Simulation summary

At the PBEsol level, Ta7W (Cmmm) shows a calculated energy band gap of 0.00 eV.
According to HSE06, NbRhPtPd (I-4m2, #119) has a calculated energy band gap of 0.00 eV.
At the AM05 level, stannite-type CuMn2InSe4 (I-42m) shows a calculated energy band gap of 0.83 eV.
According to HSE06, β′-molybdic anhydride has a calculated energy band gap of 2.49 eV. When MoO3 (orthorhombic layered, Pnma) is measured, the band gap is 3.0 eV.
At the HSE06+D3 level, ordered BCl$_{1.5}$I$_{1.5}$ (P-6, #174) (at 1.5 GPa) shows a calculated energy band gap of 3.44 eV.
At the r2SCANh level, Al$_3$N$_2$P (P31m, #157) (on the lattice of Ga3N2P) shows a calculated energy band gap of 2.14 eV.
According to LC-ωPBE+SOC, Tl$_2$SnPbTe$_3$ (Cm, #8) (remark: doubtful: it relaxed to a cell whose proportions differ from the given one's by over 8%) has a calculated energy band gap of 3.87 eV.
At the HSE06 level, TiNbCu$_6$ (P4/mmm, #123) shows a calculated energy band gap of 0.00 eV.
According to PBEsol+DMFT, ordered FeAl$_{0.75}$Ga$_{0.25}$Ge (I4mm, #107) has a calculated energy band gap of 0.00 eV.
At the HSE06 level, ScNi2In (Immm) shows a calculated energy band gap of 0.00 eV.
At the HISS level, CaBiAlO$_4$ (C2/m, #12) shows a calculated energy band gap of 5.63 eV.
According to DSH, ditantalum pentoxide (Pmmn, #59) (+4.5% biaxial strain in the (001) plane) has a calculated energy band gap of 4.36 eV. Experimentally, unstrained Ta2O5 (phase not stated) has a band gap of 3.9 eV.